| Formula | Space group | System | Functional | Remark | Result | experimental value |
|---|---|---|---|---|---|---|
| monoclinic Cu3AuAg2Zn8 | Pm | - | PET-OMat-S (machine-learned potential) | - | isotropic shear modulus μ (Hill approximation) 24.88 GPa; Young's modulus E in the Hill approximation 67.43 GPa; highest Γ-point phonon frequency of the simulation cell 216.2 cm^-1; Poisson's ratio νH in the Hill approximation 0.355; aggregate compressional wave velocity VP 3.586 km s⁻¹; transverse elastic wave velocity in the polycrystal 1.698 km s⁻¹ | - |
| monoclinic Hf6FeNi | C2/m | neutral point defect V_Hf (12-fold site), cell size N_atoms = 32 | GGA-PBEsol | - | N(E) within ~0.4 eV of EF 1.039 states/eV per atom | - |
| tetragonal BaAgSn | P4/nmm | neutral point defect V_Ba, relative to the pure elements, supercell of 24 atoms | optB88-vdW | doubtful: it includes the strain energy of another functional's geometry | defect formation energy 2.9 eV | - |
| orthorhombic Cu2SnS3 | Cmc21 | - | r²SCAN | - | mean atomic volume 20 Å^3/atom | Cu2SnS3 (Cc): volume 20.11 Å³/atom (diffraction) |